First-principles data

Calculations on SnPtS₄ in P3̄m1 (+2% equibiaxial strain in (0001), other strain components zero) with r2SCAN+rVV10 yield a theoretical minimum direct band gap of 1.634 eV.
With LDA, we obtain for La2TiFeO6 in R-3 a density of states N(E) averaged over approximately EF ± 0.2 eV of 0.342 states/eV per atom, an electron spin polarization in an energy window around EF of -100 % and a largest local spin magnetic moment μ_spin of 3.693 μ_B.
Calculations on CaGa2As2 in R-3m (-1% uniaxial strain along [11-20]) with PBE yield a volume of 24 Å³/atom.
Calculations on Ce2ZrO6 in P-3m1 with BLYP+U (remark: doubtful) yield an effective mass of electrons of 4.48 m0.
With HSE06, we obtain for GaBNP in Pmm2 (at the lattice parameters of AlBNP) a theoretical bandgap energy of 0.7 eV.
Calculations on CaPd₂P₂ in I4/mmm with r2SCAN yield a softest optical mode frequency at q = 0 (negative if unstable) of 71.23 1/cm.
With GW (G₀W₀@LDA), we obtain for ordered Hf₀.₅Zr₀.₅O₂ in P4̄m2 a theoretical bandgap energy of 6.1 eV.
In the lab, Cu2MnSnS4 (I-42m) shows an ordered moment of 4.28 μB (single crystal, for Mn, 2 K, single-crystal neutron diffraction). Calculations on kesterite copper manganese tin sulfide with PBE yield a largest local spin magnetic moment μ_spin of 4.036 μ_B.
Experiment gives SiO2 (P41212) at ambient pressure a volume of 14.11 Å³/atom (10 K, diffraction). Calculations on SiO2 in P41212 (at 4 GPa) with optB86b-vdW yield a volume of 12 Å³/atom.
Calculations on lithium hafnate in C2/m (+2% equibiaxial strain in (001)) with LDA yield a static relative permittivity of 19.
With MACE-MPA-0 (machine-learned potential), we obtain for WMoN2 in P3m1 (+0.75% uniaxial strain along [0001]) a softest optical mode frequency at q = 0 (negative if unstable) of 83.18 1/cm.
Calculations on ordered Sn₀.₅Ge₀.₅F₄ in C2/m with PBE+D3(BJ) (remark: doubtful) yield a volume of 13 Å³/atom.
With r2SCAN, we obtain for cubic lead titanate in Pm3̄m a directional harmonic mean hole mass ⟨1/mh*⟩⁻¹ of 0.452 m0.
Calculations on PbSnPBi in R3m with PBE yield a density of states N(E) averaged over approximately EF ± 0.2 eV of 0.409 states/eV per atom and a mean Fermi velocity ⟨vF⟩ of 7.027 10⁵ m/s.
Calculations on ZrHf3Si8 in Amm2 with SevenNet-l3i5 (machine-learned potential) yield a Voigt–Reuss–Hill shear modulus of 70.56 GPa, a polycrystalline Young's modulus (Hill) of 179.1 GPa, a νH of 0.269, an isotropic aggregate VP of 5.598 km/s, a transverse sound velocity vt of the polycrystalline aggregate of 3.146 km/s and a Debye characteristic temperature from elastic data of 409.1 K.
With PBE, we obtain for InGa₂P₃ in P3m1 (-3.6% equibiaxial strain in (112̄0), other strain components zero) an average nearest-neighbor distance ⟨dNN⟩ of 2.346 angstrom, a d_min(Ga–first shell) of 2.310 angstrom and a longest Ga bond length in the first coordination shell of 2.383 angstrom.
With SevenNet-0 (machine-learned potential), we obtain for PtPdSi in F4̄3m a softest optical mode frequency at q = 0 (negative if unstable) of 149.6 1/cm.
Calculations on Ti₂TaNbO₈ in Pm (+2.4% equibiaxial strain in (100), other strain components zero) with PET-OMat-S (machine-learned potential) yield an energy relative to the unstrained structure of 17.15 meV atom⁻¹ and an average in-plane stress (σxx + σyy)/2 (tensile > 0) of 9.356 GPa.
Measurements on NbGa3 (I4/mmm) at ambient pressure find a = 3.803 Å. With PBEsol, we obtain for TiAl3-type NbGa₃ (under 15 GPa pressure) a length of lattice vector a of 3.669 angstrom, a lattice parameter c of 8.397 angstrom, a theoretical density of 8.876 g/cm3, an average nearest-neighbor distance ⟨dNN⟩ of 2.594 angstrom, a d_min(Ga–first shell) of 2.594 angstrom and a longest Ga bond length in the first coordination shell of 2.788 angstrom.
With LDA, we obtain for RbPbI2Br in Pmmm (at 4 GPa) a directional harmonic mean hole mass ⟨1/mh*⟩⁻¹ of 0.221 m0.
Calculations on TiTaNbC3 in I4mm with r2SCAN yield a volume of 11 Å³/atom.
With r2SCAN, we obtain for Li₂Mn₂BiO₆ in C2/m a total magnetic moment per atom of 0.6 μB/atom.
Calculations on MnFe6Pt in Cmmm (at 4.5 GPa) with PET-OMat-S (machine-learned potential) yield a volume of 12 Å³/atom.
With PBE+D3(BJ), we obtain for MoReS2Te2 in P3m1 (-3% biaxial strain in the (0001) plane) an ε⊥ (normal to the (0001) plane) of 2.143 %.